Computed values

Within EAM (force field), FePtNi6 (space group P4/mmm) is found to have an elastic constant C44 of 116.4 GPa.
Ba2TiSnO6 (space group Amm2) was studied in PET-MAD-S 1.6 (machine-learned potential), where its V/N equals 13.6 A^3/atom.
CaCoMnO4 (space group Pnma) was studied in PBE+U, where its V/N equals 10.8 A^3/atom.
Within DFT (PBE), V8CrAu2Al (space group Pmmm) is found to have a largest atomic spin magnetic moment of 1.000 μ_B.
Within MACE-MPA-0 (machine-learned potential), HoOs2Ge2 (space group I4/mmm) is found to have a K0 of 151 GPa.
ScGaS3 (space group P3m1) was studied in PBE+D3(BJ) (remark: without LO-TO splitting), where its ω_max(Γ) equals 422 1/cm.
CdHgS2 (space group P3m1) was studied in DFT-LDA, where its minimum optical phonon frequency ω_min at the Γ point (imaginary modes negative) equals 32.38 1/cm.
Within DFT (PBEsol), Hf2ZrTiO8 (space group Pm) (+4.5% biaxial strain in the (010) plane, other dimensions held) is found to have a mean nearest-neighbour (NN) spacing of 2.032 Å, a minimum first-shell coordination distance d_min of Ti of 1.931 Å and a distance from titanium to the furthest atom in its first coordination sphere of 2.387 Å.
Within PET-OMat-S (machine-learned potential), HfCoNiSi2 (space group I-4m2) (-0.5% uniaxial strain along [110]) is found to have an elastic strain energy of 0.209 meV atom⁻¹ and a uniaxial stress (tension positive) of -1.072 GPa.
InVP2Br2 (space group P-6m2) (-3% uniaxial strain along [1-100]) was studied in PBE+D3(BJ), where its V/N equals 22.5 A^3/atom.
Within DFT (PBE), HgZnSSe (space group R3m) (at 2 GPa) is found to have a unit-cell parameter a of 4.049 Å, a lattice constant c of 20.47 Å, a theoretical density of 6.464 g/cm³, a mean nearest-neighbour (NN) spacing of 2.454 Å, a minimum first-shell coordination distance d_min of Zn of 2.424 Å and a distance from zinc to the furthest atom in its first coordination sphere of 2.442 Å.
Within rSCAN, Ba2TaOsO6 (space group P4/mmm) (remark: doubtful) is found to have a net magnetic moment μ of 0.12 μB/atom.
In2GaAlN4 (space group Pm) (+2% biaxial strain in the (010) plane) was studied in DFT (PBE), where its elastic strain energy equals 9.909 meV atom⁻¹ and its ⟨σ∥⟩ (tension positive) equals 5.849 GPa.
In experiments on unstrained TiO2 (I41/amd), the volume is 11.35 Å³/atom (298 K, diffraction). anatase TiO2 (+1% uniaxial strain along [110]) was studied in SCAN, where its V/N equals 11.4 A^3/atom.
Within MACE-MPA-0 (machine-learned potential), Ge2Sb2Te5 (space group Cm) (+1% uniaxial strain along [001]) is found to have a V/N of 32.7 A^3/atom.
Within mBJ, InNbO4 (space group Cmmm) is found to have an orientationally averaged effective hole mass (harmonic average) of 2.241 m0.
Within vdW-DF, CdInAlO4 (space group Imma) (remark: doubtful) is found to have an orientationally averaged effective hole mass (harmonic average) of 1.464 m0.
Within r2SCAN meta-GGA, NiAl2 (space group I4/mmm) is found to have a minimum optical phonon frequency ω_min at the Γ point (imaginary modes negative) of 210.4 1/cm.
Within MS2, W5MoN6 (space group P-6m2) is found to have a D(E) averaged from about 0.4 eV below to about 0.4 eV above EF of 0.512 states/eV per atom.
Within PET-MAD-S 1.6 (machine-learned potential), HfTi3O8 (space group C222) (at 12 GPa) is found to have a V/N of 11.3 A^3/atom.
Within DFT (PBE), WSnO4 (space group P4/mmm) (+2.4% biaxial strain in the (110) plane, other dimensions held) is found to have a mean nearest-neighbour (NN) spacing of 2.185 Å, a minimum first-shell coordination distance d_min of O of 2.162 Å and a distance from oxygen to the furthest atom in its first coordination sphere of 2.857 Å.
Within optB88-vdW, NiWO4 (space group Cmmm) (spins alternating (001) planes) is found to have a net magnetic moment μ of 0.00 μB/atom.
NaLaZr2O6 (space group Amm2) was studied in DFT (PBEsol), where its calculated smallest direct gap equals 3.635 eV.
Al5P4As (space group I-4) (-2% biaxial strain in the (001) plane) was studied in DFT (PBEsol), where its orientationally averaged effective hole mass (harmonic average) equals 0.329 m0, its elastic strain energy equals 6.730 meV atom⁻¹ and its ⟨σ∥⟩ (tension positive) equals -2.594 GPa.